Calculated properties

According to HSE06@PBE, Al3P2As (space group Pmm2) (+2.4% shear strain between [001] and [100]) has a calculated direct gap E_g,dir of 2.089 eV.

According to HSE06@PBE, CsRbPdIBr5 (space group Imm2, orthorhombic) ([010]–[100] shear strain: +4.5%) has a calculated direct gap E_g,dir of 1.097 eV.

At the GFN1-xTB (tight binding) level, zinc-blende SiGe shows a calculated direct gap E_g,dir of 1.857 eV.

At the HSE06 level, HfGe3O8 (space group Amm2) shows a calculated direct gap E_g,dir of 3.635 eV.

According to HSE06, CuCsClI (space group P4/mmm, tetragonal) has a calculated direct gap E_g,dir of 1.841 eV.

According to HSE06@PBE, wurtzite GaN (+1% strain along [11-20], no Poisson relaxation) has a calculated direct gap E_g,dir of 2.831 eV. Experimentally, unstrained GaN (wurtzite, P63mc) has a band gap of 3.42 eV (300 K).

According to HSE06@PBE, sodium niobium oxide (NaNbO3) (space group R3c, rhombohedral) (ε_[0001] = -1.5%, uniaxial) has a calculated direct gap E_g,dir of 4.648 eV. As measured, unstrained NaNbO3 (Pbcm) has a smallest direct gap of 4.45 eV (295 K, spectroscopic ellipsometry).

According to HSEsol, matlockite-type SrFCl (space group P4/nmm, tetragonal) has a calculated direct gap E_g,dir of 7.212 eV.